compound; symmetry; system; method; remark; result; experiment
ordered CdTe0.25Se0.75; #121; (001)-oriented surface; r²SCAN; -; surface energy 0.43 J/m2; -
K5BaTaP4; #9; -; HSE06; -; net magnetic moment 0.00 μB/atom; -
SbS; #14; -; r2SCAN+rVV10; -; "density 4.40 g/cm³; energy above competing phases 43 meV/atom; cohesive energy 3.16 eV/atom"; -
Ba3Mo2O9; #167; (01-12)-oriented surface; r²SCAN; -; ionization energy 6.15 eV; -
BaZnGaF7; P21/c; (111) surface; r²SCAN; -; surface energy 0.54 J/m2; -
GdNiIn; #189; -; r²SCAN; -; volume 20.4 Å³/atom; -
ThFeAl4; Pmma; (211) surface; r²SCAN; -; surface energy 1.45 J/m2; -
Y2Ni7; #166; -; r²SCAN; the magnetic order is undecided; net magnetic moment 0.19 μB/atom; net moment = 0.0622 μB/atom